Computed values

## wurtzite AlSb [#186], applied [11-20]–[0001] shear of +1.5%
DFT-PBE results
remark: without LO-TO splitting
highest zone-center phonon: 311 cm-1
expt.: unstrained AlSb (F-43m): highest zone-centre phonon = 319 cm⁻¹ (infrared reststrahlen reflectivity)

## CdZnSSe [R3m]
optB88-vdW results
remark: without LO-TO splitting
highest zone-center phonon: 271 cm-1

## NaBiO2 [#12]
MACE-MPA-0 (machine-learned potential) results
remark: without LO-TO splitting
highest zone-center phonon: 497 cm-1

## Rb2OsBr6 [Fm-3m]
DFT-PBEsol results
remark: without LO-TO splitting
highest zone-center phonon: 222 cm-1

## Ti3Cu2Ru [Pmmn]
MACE-MPA-0 (machine-learned potential) results
remark: without LO-TO splitting
highest zone-center phonon: 290 cm-1

## AlBN2 [#115]
DFT (LDA) results
remark: without LO-TO splitting
highest zone-center phonon: 952 cm-1

## SnO, sheet, +2% biaxial strain in its plane
DFT (LDA) results
remark: without LO-TO splitting
highest zone-center phonon: 519 cm-1

## Pb2Ga [#139]
DFT-PBEsol results
remark: without LO-TO splitting
highest zone-center phonon: 113 cm-1